First-principles data

| formula | symmetry | case | functional | remark | result | lab value |
|---|---|---|---|---|---|---|
| elemental silicon | - | Ga(Si)-Te(Si) complex, charge 0, spin 1/2, about C3v symmetry, nucleus: Si with 3 Si at 2.33 to 2.34 Å and 1 Te at 2.62 Å, with the most spin, mean of 3 alike | DD-PBE0 on HSE06 geometries | the cell is far too small for this state; sensitive to the k-mesh | net spin on the atom (in its Voronoi cell) 0.073 electrons | - |
| gold | #225 | (110) surface plane, slab t = 16.0 Å, (1×1) relaxed, layer spacing at cut d = 1.46 Å | r2SCAN | - | work function 4.93 eV | work function 5.37 eV (fcc, (110) face) |
| tetragonal (P42/nmc) phase of Hf0.5Zr0.5O2 doped with Lu on 6.25% of cation sites, with 1.56% of the O sites vacant for charge compensation | - | epitaxial constraint: polar phase (111), biaxial strain 0%, orientation of lowest energy for this phase, 1 SQS, Hf15Zr15Lu2O63 | PBEsol | the same calculation in r2SCAN+rVV10 missed its lab check | energy relative to the polar Pca21 film 25.2 meV per formula unit | - |
| α-Al2O3 | R-3c | Hf on Al's site next to Mg on Al's site, charge +1, spin 1/2, about C1 symmetry, nucleus: O with 4 Al at 1.89 to 2.07 Å, 2.37 Å from the atom with the most spin | r²SCAN on HSE06 geometries | - | quadrupole coupling eQVzz/h of ¹⁷O -3.26 MHz; net spin on the atom (in its Voronoi cell) 0.289 electrons | - |
| (CH3)3CNH2 adsorbed on a Ru(0001) slab already carrying 3.1 Me-amd per nm² | - | 1.59 nm² cell, Me-amd: N,N'-dimethylacetamidinate | RPBE//rev-vdW-DF2 | the same calculation in rev-vdW-DF2 missed its lab check on clean surfaces; the clean surface's cell may differ in width; it binds differently on the clean surface | change in adsorption energy from the clean surface (positive if weaker) 0.47 eV | - |
| a single Sb adatom at an A step (with a square microfacet) of Os(0001) | - | - | transition-state theory on r²SCAN+rVV10 | this method missed its lab check on barriers | rate per path of hopping along the step's foot (25 °C) 1.3 s⁻¹; rate per path of hopping along the step's foot (100 °C) 400 s⁻¹; rate per path of hopping along the step's foot (250 °C) 280000 s⁻¹; rate per path of hopping along the step's foot (400 °C) 1.1e+07 s⁻¹ | - |
| nickel | - | diffusion of interstitial carbon, path: the lowest for long-range travel | RPBE | this method missed its lab check | migration barrier at a hydrostatic volume change of -1.5% 1.649 eV; migration barrier at a hydrostatic volume change of +1.5% 1.546 eV; migration barrier at -2% biaxial strain in the (111) plane in the most favourable orientation 1.571 eV; migration barrier at -1% strain under uniaxial stress along [100] in the most favourable orientation 1.603 eV; migration barrier at +1% strain under uniaxial stress along [100] in the most favourable orientation 1.584 eV | - |
| diffusion of the pair of substitutional Ru and a vacancy on Ni sites in bulk MnP-type NiSi | - | - | RPBE | not checked against measurements | migration barrier 2.64 eV | - |